DFT results

HSE06+D3(BJ)-ATM run on tantalum phosphide (I4₁md, no. 109) finished: calculated VBM–CBM gap = 0.00 eV; vs expt.: band gap 0 eV (metallic, no gap)
GGA-PBE run on CuInSSe (P3m1, no. 156), (11-20) slab, 8.0 Å film finished: calculated VBM–CBM gap = 0.26 eV; vs expt.: bulk CuInSSe (alloy, I-42d): band gap 1.2 eV